Simulation summary

In₃Ga₂As₃Sb₂ (Imm2) (uniaxially strained by +3% along [010]) was studied in MACE-MPA-0 (machine-learned potential), where its volume equals 30 Å3/atom.

Within DFT-HSE06, Cd6BeS3Te4 (R3m) is found to have a volume of 29 Å3/atom.

Y2CoPdSi2 (Pmmn) was studied in DFT-PBE, where its volume equals 18 Å3/atom.

Within DFT-PBEsol, NiReS4 (Cmmm) is found to have a volume of 17 Å3/atom.

LiScTaCoCu₂Al₃ (Pm) (-0.8% equibiaxial strain in (001)) was studied in PET-MAD-S 1.6 (machine-learned potential), where its volume equals 15 Å3/atom.

When unstrained Hf3N4 (I-43d) is measured, the volume is 10.75 Å³/atom (diffraction). Within PET-MAD-S 1.6 (machine-learned potential), cubic Hf3N4 (I-43d) (-1.5% biaxial strain in the (110) plane) is found to have a volume of 11 Å3/atom.

Zr₂Ti₂S₇Se (Cm) was studied in MACE-MPA-0 (machine-learned potential), where its volume equals 22 Å3/atom.

Within DFT-r2SCAN, InAlB₂Sb₄ (I4̄2m) is found to have a volume of 25 Å3/atom.

Within r2SCAN+rVV10, Sn₂STe (P4/mmm) is found to have a volume of 28 Å3/atom.

Experimentally, unstrained CdSe (P63mc) has a volume of 28.05 Å³/atom (diffraction). Within AM05, rock-salt CdSe (uniaxially strained by -1.5% along [001]) is found to have a volume of 22 Å3/atom.

Within SevenNet-l3i5 (machine-learned potential), Au₉Zn₂Cu (Cmmm) is found to have a volume of 17 Å3/atom.

Within DFT-HSE06, Ga₄P₃Bi (I4̄2m) is found to have a volume of 23 Å3/atom.

As measured, In2S3 (R-3c) has a volume of 21.83 Å³/atom (diffraction). Within DFT (LDA), In₂S₃ (R3̄m) is found to have a volume of 23 Å3/atom.

In experiments on unstrained UCdO4 (Cmmm), the volume is 14.09 Å³/atom (diffraction). Within DFT-r2SCAN, UCdO4 (Cmmm) (+2.4% uniaxial strain along [001]) is found to have a volume of 14 Å3/atom.

FeN3O3Br (P63mc) (at 1 GPa) was studied in r2SCAN+rVV10, where its volume equals 16 Å3/atom.

Ba2TiRuO6 (P4/mmm) was studied in DFT-PBEsol, where its volume equals 12 Å3/atom.